- Ca3Ag3As2Sb (space group P-62m): MS1 volume 22.4 A^3/atom
- ordered SnW0.5Mo0.5Se4 (space group P3m1), cell parameters taken from Sn2WMoS8: rev-vdW-DF2 R(589 nm) 52.97 %, RI at 589 nm 4.211, extinction coefficient κ (λ = 589 nm) 2.943, RI at 193 nm 1.460, extinction coefficient κ (λ = 193 nm) 2.312
- W5Nb (space group P4/mmm): SCAN mean density of states in a window of roughly ±0.2 eV centred on EF 0.389 states/eV per atom
- Mg4Hf4Cu3AgIn4 (space group P-43m): PET-MAD-S 1.6 (machine-learned potential) heat of formation -0.07 eV/atom
- Ta4MoRuC2N4 (space group Cm), biaxial ε∥ = +1.5%, (001) plane: r2SCAN (remark: doubtful: the cells may differ in a second way, such as a distortion that only some of them made, so their differences needn't come from the stated change) mean density of states in a window of roughly ±0.4 eV centred on EF 0.428 states/eV per atom, E_strain 7.434 meV atom⁻¹, mean in-plane normal stress in the tension-positive convention 4.434 GPa
- AlBSb2 (space group R3m): PBEsol mean density of states in a window of roughly ±0.2 eV centred on EF 0.059 states/eV per atom, G_VRH 38.50 GPa, Young's modulus (Voigt–Reuss–Hill average) 97.15 GPa, elastic stiffness coefficient c11 117.3 GPa, elastic stiffness coefficient c12 35.63 GPa, elastic stiffness coefficient c13 37.27 GPa
- Rb2CaZn2S4 (space group C2/m): SevenNet-0 (machine-learned potential) lowest Γ-point phonon frequency excluding acoustic modes (imaginary reported as negative) 45.30 1/cm
- ZnBi2 (space group P-3m1), +5.4% [1-100]/[0001] shear strain: r2SCAN (remark: doubtful) E_strain -6.822 meV atom⁻¹
- CaZn7O12 (space group Im-3): HLE17 mean density of states in a window of roughly ±0.4 eV centred on EF 1.044 states/eV per atom
- Na3SbSe4 (space group I-43m), on the lattice of Na3SbS4: PBEsol (remark: doubtful) ε∞ (isotropic average) 7.826, long-wavelength index of refraction (isotropic average) 2.798
- Sr3Cr2O8 (space group R-3m): HSE06 maximum local spin moment 1.130 Bohr magnetons
- SnPtS4 (space group P3m1), -3% biaxial strain in the (0001) plane, other dimensions held: B3LYP computed minimum vertical band gap 2.731 eV
- InGa2BSb4 (space group R3m): PBEsol mean density of states in a window of roughly ±0.2 eV centred on EF 0.083 states/eV per atom
- Na2Ba2UO2S4 (space group P-1), +2.4% strain applied along the [001] axis: PET-MAD-S 1.6 (machine-learned potential) volume 23.6 A^3/atom [experiment: unstrained Na2Ba2UO2S4 (P-1): volume = 22.92 Å³/atom (100 K, diffraction)]
- Sn3Pb3S2Te4 (space group Pm): PBEsol average Pb-site bond length (first coordination sphere) 3.040 angstrom
- CrPt9Au2 (space group P4/mmm), cell parameters taken from CrPt9Cu2: HSE06 computed bandgap energy 0.00 eV
- KO (space group Cmce), -1.5% strain applied along the [100] axis: r2SCAN (remark: doubtful) mh* (harmonic average over directions) 5.157 m_e
- Ni5Al (space group P4/mmm): HSE06 (remark: doubtful: the cell isn't fully relaxed) heat of formation -0.22 eV/atom
- C5H5BO4 (space group P21/c), biaxial ε∥ = -1.2%, (001) plane: HSE06+D3(BJ) computed minimum vertical band gap 3.681 eV, mh* (harmonic average over directions) 2.445 m_e
- ordered ScP0.5Sb0.5 (space group P63/mmc): TM mean density of states in a window of roughly ±0.2 eV centred on EF 0.420 states/eV per atom
- LaSiO (space group C2/m): PBEsol volume 19.7 A^3/atom
- Pd7AuAl8 (space group Cm): HSE06 computed bandgap energy 0.00 eV
- Y4Pt3Ga (space group Pmm2), biaxial ε∥ = -2%, (001) plane: r2SCAN+SOC mean density of states in a window of roughly ±0.2 eV centred on EF 0.678 states/eV per atom
- KGaGeO4 (space group I-4): M11-L (remark: doubtful) mh* (harmonic average over directions) 4.377 m_e